Lattice constant c: theory against experiment

Mn3GeC (I4/mcm)
- calculated, GGA-PBE: 8.078 Å
- expt.: 8.068 Å (diffraction)

UNi2 (P63/mmc)
- calculated, GGA-PBEsol: 8.128 Å
- expt.: 8.235 Å (C14)
- expt.: 8.249 Å (MgZn2 type)
- expt.: 8.228 Å (MgZn2 type, X-ray diffraction)

RbGa3 (I-4m2)
- calculated, GGA-PBE: 15.24 Å
- expt.: 15 Å (single crystal, single-crystal X-ray diffraction)

EuNi2As2 (I4/mmm)
- calculated, GGA-PBE: 10.14 Å
- expt.: 10.047 Å (tetragonal ThCr2Si2 type, single crystal, 2 K, single-crystal neutron diffraction)

BaCo2As2 (I4/mmm)
- calculated, GGA-PBEsol: 12.77 Å
- expt.: 12.652 Å (powder X-ray diffraction)

BiTeCl (P63mc)
- calculated, PBE+D3(BJ): 12.45 Å
- calculated, r2SCAN+D3(BJ): 12.62 Å
- calculated, HSE: 13.69 Å
- expt.: 12.35 Å (single crystal, X-ray diffraction)

Pd5CdAs (P4/mmm)
- calculated, r²SCAN: 7.04 Å
- calculated, GGA-PBE: 7.087 Å
- expt.: 6.987 Å (powder XRD)

LiYbS2 (R-3m)
- calculated, GGA-PBEsol: 18.16 Å
- calculated, r²SCAN: 18.29 Å
- expt.: 18.54 Å